We ran r²SCAN on tolovkite (IrSbS) and found that its lattice parameter a is 6.073 angstrom, its volumetric mass density is 10.26 g/cc and its mean NN distance is 2.484 angstrom. In experiments on it, a = 6.027 Å (X-ray diffraction) and the density is 10.45 g/cm³ (pyrite type, 298 K, ordered, X-ray density).
We ran r²SCAN on Ga2AlN3 (space group I-4m2) and found that its lattice parameter a is 3.156 angstrom, its c lattice constant is 13.35 angstrom, its volumetric mass density is 5.205 g/cc, its mean NN distance is 1.921 angstrom, its shortest N nearest-neighbour distance is 1.894 angstrom and its distance from nitrogen to the furthest atom in its first coordination sphere is 1.953 angstrom.
We ran HSE on Na4RaP2 (space group R-3m) (-1% [1-100] uniaxial strain) and found that its lattice parameter a is 4.876 angstrom, its c lattice constant is 26.36 angstrom, its volumetric mass density is 3.464 g/cc, its mean NN distance is 2.958 angstrom, its shortest Ra nearest-neighbour distance is 3.547 angstrom and its distance from radium to the furthest atom in its first coordination sphere is 3.694 angstrom.
We ran GGA-PBEsol on MnCo2Ga3 (space group P4/mmm) and found that its lattice parameter a is 2.770 angstrom, its c lattice constant is 9.287 angstrom, its volumetric mass density is 8.900 g/cc, its mean NN distance is 2.477 angstrom and its mean Ga–neighbor distance (8 nearest neighbors) is 2.497 angstrom.
We ran GGA-PBEsol on InGe2 (space group C2/m) and found that its lattice parameter a is 4.590 angstrom, its unit-cell edge length b is 4.674 angstrom, its c lattice constant is 6.212 angstrom, its volumetric mass density is 6.916 g/cc, its mean NN distance is 2.873 angstrom and its conventional unit cell angle β is 110.4 degrees.
We ran r²SCAN on Ba2MgS2Br2 (space group I4/mmm) and found that its lattice parameter a is 4.967 angstrom, its c lattice constant is 16.71 angstrom, its volumetric mass density is 4.213 g/cc, its mean NN distance is 2.832 angstrom, its shortest Mg nearest-neighbour distance is 2.483 angstrom and its distance from magnesium to the furthest atom in its first coordination sphere is 2.483 angstrom.
We ran r²SCAN on ZrTaNb2 (space group Fm-3m) and found that its lattice parameter a is 6.726 angstrom, its volumetric mass density is 9.996 g/cc and its mean NN distance is 2.913 angstrom.
When platinum manganese (MnPt) (space group Pmma) is calculated with r²SCAN, the lattice parameter a is 4.478 angstrom, the unit-cell edge length b is 2.834 angstrom, the c lattice constant is 4.670 angstrom, the volumetric mass density is 14.01 g/cc and the mean NN distance is 2.699 angstrom.
We ran r²SCAN on RhPt2Zn (space group P4/mmm) and found that its lattice parameter a is 3.831 angstrom, its c lattice constant is 3.926 angstrom, its volumetric mass density is 16.10 g/cc and its mean NN distance is 2.709 angstrom.
When ordered Sn0.2Si0.8C (space group I-4) is calculated with r²SCAN, the lattice parameter a is 7.083 angstrom, the c lattice constant is 4.496 angstrom, the volumetric mass density is 4.287 g/cc and the mean NN distance is 1.913 angstrom.
When Cd3MgS2Te2 (space group P3m1) (at p = 6 GPa) is calculated with HSE, the lattice parameter a is 4.222 angstrom, the c lattice constant is 13.86 angstrom, the volumetric mass density is 5.284 g/cc, the mean NN distance is 2.509 angstrom and the average nearest-neighbor distance at the 4-coordinate Mg site is 2.583 angstrom.
We ran r²SCAN on Rb2SrOsO6 (space group Fm-3m) and found that its lattice parameter a is 8.632 angstrom, its volumetric mass density is 5.625 g/cc and its mean NN distance is 2.155 angstrom.
When SnGeSSe (space group R3m) (at p = 1 GPa) is calculated with r²SCAN, the lattice parameter a is 3.975 angstrom, the c lattice constant is 20.88 angstrom, the volumetric mass density is 5.272 g/cc, the mean NN distance is 2.680 angstrom, the shortest Ge nearest-neighbour distance is 2.659 angstrom and the distance from germanium to the furthest atom in its first coordination sphere is 2.995 angstrom.
We ran r2SCAN+D3(BJ) on Ti2SiAsTe2 (space group P-4m2) and found that its lattice parameter a is 3.585 angstrom, its c lattice constant is 9.655 angstrom, its volumetric mass density is 6.074 g/cc and its mean NN distance is 2.680 angstrom.
We ran r2SCAN+D3(BJ) on sodium monosilicide (NaSi) (space group P3m1) and found that its lattice parameter a is 3.826 angstrom, its c lattice constant is 8.004 angstrom, its volumetric mass density is 1.671 g/cc and its mean NN distance is 2.656 angstrom.
We ran HSE on ScIn3AlN5 (space group R3m) (+1% uniaxial strain along [1-100]) and found that its lattice parameter a is 3.444 angstrom, its c lattice constant is 42.03 angstrom, its volumetric mass density is 5.654 g/cc, its mean NN distance is 2.061 angstrom, its shortest Al nearest-neighbour distance is 1.875 angstrom and its distance from aluminum to the furthest atom in its first coordination sphere is 2.068 angstrom.
We ran r²SCAN on Cu3AsSe3S (space group R3m) (at p = 1 GPa) and found that its lattice parameter a is 7.745 angstrom, its c lattice constant is 9.388 angstrom, its volumetric mass density is 5.461 g/cc, its mean NN distance is 2.307 angstrom, its shortest Cu nearest-neighbour distance is 2.242 angstrom and its distance from copper to the furthest atom in its first coordination sphere is 2.381 angstrom.
We ran r²SCAN on strontium hafnium oxide (SrHfO3) (space group R-3) ((0001) biaxial strain, ε = +2%) and found that its lattice parameter a is 5.761 angstrom, its c lattice constant is 15.79 angstrom, its volumetric mass density is 6.895 g/cc, its mean NN distance is 2.151 angstrom, its shortest O nearest-neighbour distance is 2.069 angstrom and its distance from oxygen to the furthest atom in its first coordination sphere is 2.175 angstrom. In experiments on unstrained SrHfO3 (orthorhombic perovskite, Pnma), the density is 7.6 g/cm³.
When ordered Hf0.5Ti1.5P (space group I4mm) is calculated with r²SCAN, the lattice parameter a is 3.622 angstrom, the c lattice constant is 14.07 angstrom, the volumetric mass density is 6.907 g/cc and the mean NN distance is 2.597 angstrom.
When ordered Mg0.75Zn0.25O (space group P4/nmm) is calculated with r²SCAN, the lattice parameter a is 2.984 angstrom, the c lattice constant is 16.86 angstrom, the volumetric mass density is 4.476 g/cc, the mean NN distance is 2.098 angstrom, the shortest O nearest-neighbour distance is 2.084 angstrom and the distance from oxygen to the furthest atom in its first coordination sphere is 2.138 angstrom.
When LaAgSi (space group I41md) (+1.2% biaxial strain in the (001) plane) is calculated with r²SCAN, the lattice parameter a is 4.375 angstrom, the c lattice constant is 15.15 angstrom, the volumetric mass density is 6.294 g/cc, the mean NN distance is 2.785 angstrom, the shortest La nearest-neighbour distance is 3.317 angstrom and the distance from lanthanum to the furthest atom in its first coordination sphere is 3.355 angstrom.
When Ca4Pt2FeNiN2 (space group I4/mmm) ((001) biaxial strain, ε = +0.8%) is calculated with r²SCAN, the lattice parameter a is 7.069 angstrom, the c lattice constant is 7.117 angstrom, the volumetric mass density is 6.471 g/cc, the mean NN distance is 2.325 angstrom, the shortest N nearest-neighbour distance is 1.777 angstrom and the distance from nitrogen to the furthest atom in its first coordination sphere is 1.781 angstrom.
When RuN2 (space group Pnnm) (at 3 GPa) is calculated with GGA-PBEsol, the lattice parameter a is 4.053 angstrom, the unit-cell edge length b is 4.845 angstrom, the c lattice constant is 2.662 angstrom, the volumetric mass density is 8.202 g/cc, the mean NN distance is 1.572 angstrom and the shortest Ru nearest-neighbour distance is 2.035 angstrom. Experiment gives RuN2 (Pnnm) a = 4.073, b = 4.888, c = 2.707 Å (on the paper's own axes).
We ran r²SCAN on Pt3Au2Cu (space group P-3m1) (-0.5% [1-100] uniaxial strain) and found that its lattice parameter a is 2.778 angstrom, its c lattice constant is 13.80 angstrom, its volumetric mass density is 18.72 g/cc, its mean NN distance is 2.696 angstrom, its shortest Cu nearest-neighbour distance is 2.615 angstrom and its distance from copper to the furthest atom in its first coordination sphere is 2.792 angstrom.
When K2FeGeTe4 (space group I-42m) is calculated with r²SCAN, the lattice parameter a is 8.593 angstrom, the c lattice constant is 7.121 angstrom, the volumetric mass density is 4.529 g/cc, the mean NN distance is 2.870 angstrom, the shortest Ge nearest-neighbour distance is 2.653 angstrom and the distance from germanium to the furthest atom in its first coordination sphere is 2.653 angstrom.
When discandium trisulfide (Sc2S3) (space group C2/m) is calculated with HSE, the lattice parameter a is 6.397 angstrom, the unit-cell edge length b is 11.06 angstrom, the c lattice constant is 6.372 angstrom, the volumetric mass density is 2.909 g/cc, the mean NN distance is 2.551 angstrom and the conventional unit cell angle β is 109.5 degrees. In experiments on Sc2S3 (Fddd), the density is 2.91 g/cm³.
When SnSi2C (space group R3m) is calculated with r²SCAN, the lattice parameter a is 3.697 angstrom, the c lattice constant is 18.28 angstrom, the volumetric mass density is 4.302 g/cc, the mean NN distance is 2.087 angstrom and the mean nearest-neighbour (NN) separation for silicon is 2.100 angstrom.
We ran HSE on Cs2AuH (space group R-3m) and found that its lattice parameter a is 4.854 angstrom, its c lattice constant is 24.54 angstrom, its volumetric mass density is 4.615 g/cc and its mean NN distance is 3.393 angstrom.
We ran r²SCAN on Na2AgCl3 (space group Immm) and found that its lattice parameter a is 3.965 angstrom, its unit-cell edge length b is 5.578 angstrom, its c lattice constant is 11.82 angstrom, its volumetric mass density is 3.307 g/cc and its mean NN distance is 2.787 angstrom.
We ran r²SCAN on SrLaTi2O6 (space group I-42m) and found that its lattice parameter a is 5.520 angstrom, its c lattice constant is 7.905 angstrom, its volumetric mass density is 5.767 g/cc and its mean NN distance is 2.095 angstrom.
We ran r²SCAN on Ca2ZrO4 (space group Pbam) and found that its lattice parameter a is 5.716 angstrom, its unit-cell edge length b is 9.854 angstrom, its c lattice constant is 3.289 angstrom, its volumetric mass density is 4.220 g/cc and its mean NN distance is 2.174 angstrom.
When YScAlN3 (space group P3m1) (-0.8% [1-100] uniaxial strain) is calculated with r²SCAN, the lattice parameter a is 3.177 angstrom, the c lattice constant is 7.767 angstrom, the volumetric mass density is 4.933 g/cc, the mean NN distance is 2.202 angstrom, the shortest Al nearest-neighbour distance is 2.123 angstrom and the distance from aluminum to the furthest atom in its first coordination sphere is 2.171 angstrom.